{"compound": "3R-molybdenum diselenide", "system": "neutral Mo vacancy (V_{Mo})", "method": "r²SCAN+rVV10", "change in net magnetic moment per vacancy [μB]": 0.00}
{"compound": "orthorhombic Ag₂O₁₀UW₂", "space_group": "Pnma", "method": "HSE06", "calculated energy band gap [eV]": 2.7}
{"compound": "trigonal Rb₂S₃Sc₆Se₆", "space_group": "P3̄1m", "method": "r2SCAN", "magnetic moment per atom [μ_B/atom]": 0.0}
{"compound": "monoclinic O₁₂SbW₂Y₃(1 1 0)", "space_group": "Pc", "method": "r2SCAN", "surface energy γ [J/m²]": 1.0}
{"compound": "CaY7Si3O16(AsO4)", "space_group": "P1", "system": "neutral O vacancy, O-rich", "method": "r2SCAN", "energy of formation [eV]": 2.7}
{"compound": "rhombohedral CuO₆YZr₂", "space_group": "R3̄m", "method": "r2SCAN", "magnetic moment per atom [μ_B/atom]": 0.0}
{"compound": "monoclinic CrO₁₅Re₂Ta₂", "space_group": "C2", "method": "r²SCAN+rVV10", "calculated lowest direct bandgap [eV]": 1.60}
{"compound": "Zr2ON2", "space_group": "C2/m", "method": "DD-r²SCANH with spin-orbit coupling", "energy by which the lowest direct gap exceeds the band gap with the DD-r2SCANH functional [eV]": 0.26}
{"compound": "W2B", "space_group": "P3221", "method": "r2SCAN", "V/N [Å³/atom]": 12, "observed": "W2B (I4/mcm): volume = 12.26 Å³/atom (diffraction)"}
{"compound": "monoclinic C₅Ce₂Ta₄", "space_group": "C2/m", "method": "r2SCAN", "formation enthalpy [eV atom⁻¹]": -0.6}
{"compound": "tetragonal Bi₂In₄SnTe", "space_group": "P4mm", "method": "r²SCAN+rVV10", "incompressibility [GPa]": 36}
{"compound": "monoclinic thallium monosulfide", "space_group": "C2/c", "method": "r²SCAN+rVV10", "V/N [Å³/atom]": 27, "observed": "TlS (I4/mcm): volume = 25.76 Å³/atom (diffraction)"}